Computed values

## HfZrSi2O8 (space group I-4m2), -1.5% biaxial strain in the (001) plane
mBJ results
calculated band gap: 6.1 eV

## Ir2PtNiSi4 (space group Pm)
DFT-PBEsol results
lattice constant a: 5.314 Å
lattice constant b: 3.498 Å
lattice constant c: 5.982 Å
density: 11.21 g/cm³
mean distance to the nearest neighbour: 2.379 Å
β of the conventional cell: 90.39 °

## Sr3Ba (space group Fm-3m)
DFT-r2SCAN results
density of states within about 0.2 eV of the Fermi level: 1.417 states/eV per atom
mean Fermi velocity: 2.572 10⁵ m/s
shear modulus (Hill average): 6.03 GPa
Young's modulus (Hill average): 15.31 GPa
elastic constant C11: 14.05 GPa
elastic constant C12: 9.54 GPa

## Sc4GeAlC2 (space group P-6m2), +3% uniaxial strain along [0001]
DFT-r2SCAN results
density of states within about 0.2 eV of the Fermi level: 0.338 states/eV per atom

## Al2CoTi (space group Fm-3m)
PET-OMat-S (machine-learned potential) results
remark: without LO-TO splitting
top optical phonon: 346 cm⁻¹

## Ni8CoFe2Mn (space group Pmm2), +1.6% biaxial strain in the (010) plane
MEAM (force field) results
energy relative to the unstrained cell: 4.482 meV/atom
mean in-plane stress, positive in tension: 3.901 GPa

## In2CaSi2O8 (space group P-3c1)
MACE-MPA-0 (machine-learned potential) results
remark: without LO-TO splitting
top optical phonon: 1052 cm⁻¹

## 4H-Ge, -2% biaxial strain in the (0001) plane
Tersoff (force field) results
volume: 22 Å³ per atom
experiment: unstrained Ge (Fd-3m): volume = 22.64 Å³/atom (298 K, diffraction)

## CuTe2I (space group P21/c), +6.75% shear strain between [001] and [010]
DFT-HSE06 results
calculated band gap: 1.4 eV
experiment: unstrained CuTe2I (P21/c): optical gap = 1.2 eV (single crystal, 298 K, spectral reflectance)

## AlAgCu2Li4 (space group R-3m)
MACE-MPA-0 (machine-learned potential) results
lowest optical phonon at the zone centre (negative if imaginary): 59.49 cm⁻¹

## ZrSiC2 (space group Cm), at 1.5 GPa
DFT-PBE results
remark: doubtful
mean electron mass: 1.75 electron masses

## CdLu2S4 (space group Fd-3m), +1.6% biaxial strain in the (001) plane
HSE06@PBE results
calculated smallest direct gap: 2.138 eV
experiment: unstrained CdLu2S4 (Fd-3m): band gap = 2.5 eV (powder, 300 K, optical)

## In3ScO6 (space group R3)
MACE-MPA-0 (machine-learned potential) results
shear modulus (Hill average): 64.79 GPa
Young's modulus (Hill average): 170.8 GPa
elastic constant C11: 265.6 GPa
elastic constant C12: 134.2 GPa
elastic constant C13: 103.5 GPa
elastic constant C33: 210.2 GPa

## IrMgSr2O6 (space group Fm-3m)
DFT-PBE results
remark: not the ground state
volume: 13 Å³ per atom

## Cu2ZnSnSe4 (space group I-42m), -0.8% biaxial strain in the (001) plane
DFT-HSE06 results
calculated band gap: 0.6 eV
experiment: unstrained Cu2ZnSnSe4 (tetragonal (kesterite or stannite), I-4): band gap = 0.93 eV (300 K, spectroscopic ellipsometry)

## Sn4S5Se3 (space group Cm), -0.8% biaxial strain in the (001) plane
DFT-PBEsol results
mean electron mass: 0.32 electron masses